First-principles data

- rhombohedral bismuth nickelate (No. 167): WC volume 10.9 A^3/atom
- trigonal Bi1 P2 Y3 (No. 164): PBEsol volume 24.4 A^3/atom
- hexagonal Ge1 Si2 (No. 180): PET-OMAD-S (machine-learned potential) volume 15.8 A^3/atom
- Bi3SbSe2Te4 (Pm): HSE06+D3 volume 32.1 A^3/atom
- BaAgAlF6 (P312), at 1.5 GPa: MACE-MPA-0 (machine-learned potential) volume 16.6 A^3/atom
- cubic Co4 Pb1 U1 (No. 216): PBEsol volume 13.8 A^3/atom
- orthorhombic Pb2 Rh6 Sn1 Ti3 (No. 71): MACE-MPA-0 (machine-learned potential) volume 16.3 A^3/atom
- rhombohedral Ni1 O4 Pb3 (No. 167): PBEsol volume 15.7 A^3/atom
- rhombohedral Pt1 Te4 W1 (No. 166): rev-vdW-DF2 volume 26.4 A^3/atom
- C6H16O4P2 (P-1): HSE06+D3 volume 8.8 A^3/atom [lab value: volume = 9.21 Å³/atom (294 K, diffraction)]
- tetragonal Sb1 V2 (No. 139): rSCAN volume 15.6 A^3/atom
- tetragonal Hg1 In2 Pt3 (No. 123), under biaxial strain of +3% in the (001) plane: BEEF-vdW (remark: doubtful: it relaxed to a cell whose proportions differ from the given one's by over 8%) volume 18.7 A^3/atom
- trigonal Pd2 Pt7 (No. 162): EAM (force field) volume 14.9 A^3/atom
- tetragonal Pt4 Sc5 Sn1 (No. 123): r2SCAN volume 18.9 A^3/atom
- trigonal La1 O6 Os1 Sb1 (No. 149): optPBE-vdW volume 14.5 A^3/atom
- monoclinic Hg1 Mg6 S2 Te8 Zn3 (No. 8), under biaxial strain of -2% in the (100) plane: r2SCAN volume 29.4 A^3/atom